DFT results

BN (space group P-6m2), 2D sheet, 3 layers by GGA-PBEsol -> calculated band gap 4.31 eV [experiment: BN (P-6m2): optical gap = 6.15 eV (nanostructure, 1 layer, 4 K, deep-UV reflectance contrast)]
AlCuIn, (110)-oriented film, about 9 Å thick, with Tl for the outermost In by PW91 -> calculated band gap 0.00 eV
As2Ga3Sb (space group Imm2), (100)-oriented surface, 6.2 Å film by PBE0@PBE -> calculated band gap 1.36 eV
CHfW (space group P3m1), (11-20)-oriented surface, 7.7 Å film by r²SCAN -> calculated band gap 0.00 eV
GeSiO4 (space group Cmmm), (100) surface, 9.2 Å film by HSE06@PBE -> calculated band gap 4.23 eV
HfO4Ti (space group I-4m2), (100)-oriented surface, 5.8 Å film by HSE03 (remark: doubtful: the cells may differ in a second way, such as a distortion that only some of them made, so their differences needn't come from the stated change) -> calculated band gap 3.79 eV [experiment: HfO4Ti (orthorhombic, Pbcn): optical gap = 3.42 eV (film, annealed, indirect allowed transition, XPS Hf:Ti 0.38:0.62, optical absorption)]
Al3GaIn2Se6, 2D sheet by optB86b-vdW -> calculated band gap 2.07 eV
beta-CdH2O2 by HSE -> calculated band gap 3.31 eV [experiment: CdH2O2 (P-3m1): band gap = 4.45 eV (nanostructure, 40 nm, optical absorption)]